Au3CuSi4 (P2/m) | PET-MAD-S 1.6 (machine-learned potential) | volume: 16.8 Å³ per atom
ordered Sn0.75Si0.25 (P-4m2), (100) in-plane biaxial strain of -1.5% | PBE | lattice constant c: 6.277 Å | density: 5.058 g/cm³ | mean distance to the nearest neighbour: 2.696 Å | shortest distance from Sn to its first shell of neighbours: 2.650 Å | longest distance from Sn to its first shell of neighbours: 2.821 Å | strain normal to the (100) plane: 1.023 %
NaLiBa6N2 (P-6m2), +3% biaxial (0001) strain at constant perpendicular cell length | PBEsol | mean distance to the nearest neighbour: 3.025 Å | shortest distance from Na to its first shell of neighbours: 4.266 Å | longest distance from Na to its first shell of neighbours: 4.426 Å
HgZnTe2 (P63mc) | MACE-MPA-0 (machine-learned potential) (remark: without LO-TO splitting) | highest zone-center phonon: 169 cm⁻¹
CaMn2Te3 (P-3m1) | LDA (remark: not the ground state) | density of states within about 0.2 eV of the Fermi level: 0.603 states/eV per atom | spin polarisation near the Fermi level: 8.89 % | largest spin moment on one atom: 4.037 μB
layered LiCoO2 | LDA | volume: 7.7 Å³ per atom; vs experiment: volume 8.04 Å³/atom (298 K, diffraction)
Rb6BiAs (P4/mmm), P = 3 GPa | PBE | change in volume: -17.31 %
ordered AlP0.5As0.5 (R3m) | PET-OMAD-S (machine-learned potential) | volume: 21.6 Å³ per atom
Mg3GaAlO6 (R3m), uniaxially strained by +1% along [0001] | r²SCAN | volume: 10.8 Å³ per atom
Ni2AgCu3 (Pm), +2.4% biaxial (001) strain at constant perpendicular cell length | LDA | density of states within about 0.2 eV of the Fermi level: 0.627 states/eV per atom | energy relative to the unstrained cell: 16.80 meV/atom | mean in-plane stress, positive in tension: 9.341 GPa
ordered GaP0.6Sb0.4 (R3m) | PBEsol | volume: 23.3 Å³ per atom
HfZr3O8 (Amm2), -1.5% uniaxial strain along [001] | PBE | volume: 11.3 Å³ per atom
PtPdSi2 (Pmc21), -3% biaxial (001) strain at constant perpendicular cell length | PBE | energy relative to the unstrained cell: 35.53 meV/atom | mean in-plane stress, positive in tension: -13.14 GPa
ZrTi3O8 (C222), +2.4% biaxial strain in the (010) plane | PBE | energy relative to the unstrained cell: 11.07 meV/atom | mean in-plane stress, positive in tension: 5.990 GPa
Co3NiSiPb (P3m1), -1% uniaxial strain along [0001] | r²SCAN+rVV10 | density of states within about 0.2 eV of the Fermi level: 0.689 states/eV per atom | spin polarisation near the Fermi level: -54.61 % | largest spin moment on one atom: 1.362 μB
LiSbTa2N4 (I-4m2) | PET-MAD-S 1.6 (machine-learned potential) | bulk modulus: 207 GPa